PBEsol predicts that Zn2Be2STe3 (space group Cm) ((001) biaxial strain, ε = +3%) has a longest distance from Be to its first shell of neighbours of 2.145 Å and a strain normal to the (001) plane of -2.341 %.
PBE gives magnesite (MgCO3) (space group R-3c) (+2% biaxial strain in the (0001) plane) a lattice constant a of 4.779 Å, a lattice constant c of 14.96 Å, a density of 2.839 g/cm³, a mean distance to the nearest neighbour of 1.472 Å, a shortest distance from C to its first shell of neighbours of 1.301 Å and a longest distance from C to its first shell of neighbours of 1.301 Å. Experimentally, unstrained MgCO3 (R-3c) has a = 4.634, c = 15.019 Å. Experimentally, unstrained MgCO3 (magnesite, R-3c) has a density of 3 g/cm³ (specific gravity).
LDA (VWN) predicts that intermetallic TaRu3 (space group Pm-3m) (+1.5% [110] uniaxial strain) has a density of states within about 0.2 eV of the Fermi level of 1.143 states/eV per atom and a mean Fermi velocity of 4.706 10⁵ m/s.
r²SCAN predicts that TiNbN2 (space group C2/m) (remark: doubtful: it includes the strain energy of another functional's geometry) has a formation energy of -1.48 eV/atom.
r²SCAN gives CoPdNi2Si8 (space group Cm) (-0.8% biaxial strain in the (010) plane) a volume of 13.3 Å³/atom.
PET-OMat-S (machine-learned potential) predicts that Dy2Hf2O7 (space group Fd-3m) has a volume of 13.1 Å³/atom.
PET-OMAD-S (machine-learned potential) predicts that intermetallic AuCuSn2 (space group P-3m1) has a formation energy of -0.15 eV/atom.
r²SCAN predicts that the hafnium zirconium nitride Hf2Zr3N5 (space group R-3m) (+1% [010] uniaxial strain) has a volume of 11.9 Å³/atom.
PET-OMAD-S (machine-learned potential) gives Bi2Se3 (space group Pnma) (at 6 GPa) a volume of 24.4 Å³/atom. In the lab, Bi2Se3 (Pnma) at ambient pressure shows a volume of 28.11 Å³/atom (diffraction).
PBE predicts that Cd2OSe (space group R-3m) has a density of states within about 0.2 eV of the Fermi level of 0.160 states/eV per atom and a mean Fermi velocity of 3.130 10⁵ m/s.
PBE predicts that intermetallic RuCuAl4 (space group P4/nmm) ((001) biaxial strain, ε = +2%) has a lowest optical phonon at the zone centre (negative if imaginary) of -34.85 cm⁻¹.
PBEsol gives Cu3Ti-type SnCu3 (-3% strain along the [001] axis, no transverse cell relaxation) a density of states within about 0.2 eV of the Fermi level of 0.257 states/eV per atom, an energy relative to the unstrained cell of 7.287 meV/atom and a uniaxial stress, positive in tension of -5.330 GPa.
PET-MAD-S 1.6 (machine-learned potential) predicts that the zirconium molybdenum nitride ZrMoN2 (space group P-6m2) has a volume of 10.8 Å³/atom.
PBE predicts that the tin lead silicide SnPb4Si (space group P3m1) has a calculated band gap of 0.00 eV.
PBE predicts that the tantalum niobium oxide TaNbO4 (space group Cmmm) (under 5 GPa) has a density of states within about 0.2 eV of the Fermi level of 0.463 states/eV per atom.
PBE predicts that TiNb5C5 (space group Cm) has a mean distance from the Ti site to its 5 nearest neighbours of 2.177 Å.
PET-OMat-S+D3(BJ) (machine-learned potential) gives the silver aluminum sulfide AgAl5S8 (space group F-43m) a volume of 18.2 Å³/atom.
MACE-MPA-0 (machine-learned potential) predicts that the protactinium nitride PaN (space group P6_3/mmc) has a formation energy of -1.24 eV/atom.
rVV10 predicts that the titanium carbide TiC (space group P3m1) has a density of 4.343 g/cm³, a mean distance to the nearest neighbour of 1.917 Å, a lattice constant a of 2.922 Å, a lattice constant c of 9.288 Å and a mean distance from the Ti site to its first shell of neighbours of 2.043 Å. When TiC (cubic fcc, Fm-3m) is measured, the density is 4.91 g/cm³.
PBE gives intermetallic EuCo2Al9 (space group P6/mmm) (+3% [1-100] uniaxial strain) a volume of 17.6 Å³/atom. Experiment gives unstrained EuCo2Al9 (P6/mmm) a volume of 17.40 Å³/atom (293 K, diffraction).
LDA gives Zn5S2Se2Te (space group I-4m2) an elastic constant C33 of 96.51 GPa, an elastic constant C44 of 42.56 GPa, a Poisson's ratio (Hill average) of 0.309, a longitudinal speed of sound in a polycrystal of 4.705 km/s, a transverse speed of sound in a polycrystal of 2.472 km/s and an elastic Debye temperature of 295.8 K.
PBEsol predicts that the lanthanum lutetium oxide LaLuO3 (space group P3m1) ((0001) biaxial strain, ε = -2%) (remark: without LO-TO splitting) has a highest zone-center phonon frequency of 514 cm-1.
r²SCAN predicts that the hafnium zirconium titanium nitride HfZr2Ti2N5 (space group R-3m) (remark: doubtful: it includes the strain energy of another functional's geometry) has a formation energy of -1.94 eV/atom.
PBE+D3 predicts that Ag2GeO3 (space group Cmc21) (remark: doubtful) has a density of states within about 0.4 eV of the Fermi level of 0.058 states/eV per atom.